Computed values

We ran optB88-vdW on K2SeI4 in I4/mmm (remark: without LO-TO splitting) and found that its highest-frequency Γ mode without LO–TO splitting is 143 1/cm.
When CuScTe2 in R3m is calculated with DFT (PBEsol) (remark: without LO-TO splitting), the highest-frequency Γ mode without LO–TO splitting is 288 1/cm.
When Ba2LaTaO6 in R-3 (-1.2% biaxial strain in the (10-10) plane) is calculated with HSE06 hybrid DFT (remark: without LO-TO splitting), the highest-frequency Γ mode without LO–TO splitting is 801 1/cm.
We ran SOGGA on In2Al2PBi3 in P3m1 (on the lattice of In2Al2PSb3) (remark: without LO-TO splitting) and found that its highest-frequency Γ mode without LO–TO splitting is 426 1/cm.
When WIr5 in Cmmm is calculated with PET-OMAD-S (machine-learned potential) (remark: without LO-TO splitting), the highest-frequency Γ mode without LO–TO splitting is 209 1/cm.
When 3R-MoS2 in R3m is calculated with rev-vdW-DF2 (remark: without LO-TO splitting), the highest-frequency Γ mode without LO–TO splitting is 457 1/cm. In the lab, MoS2 (P63/mmc) shows a highest zone-centre phonon of 470 cm⁻¹ (300 K, infrared reflectivity).
We ran DFT (PBEsol) on WRu3Co2 in P-6m2 (remark: without LO-TO splitting) and found that its highest-frequency Γ mode without LO–TO splitting is 286 1/cm.
We ran DFT (PBEsol) on CaPdAu4 in F-43m (remark: without LO-TO splitting) and found that its highest-frequency Γ mode without LO–TO splitting is 237 1/cm.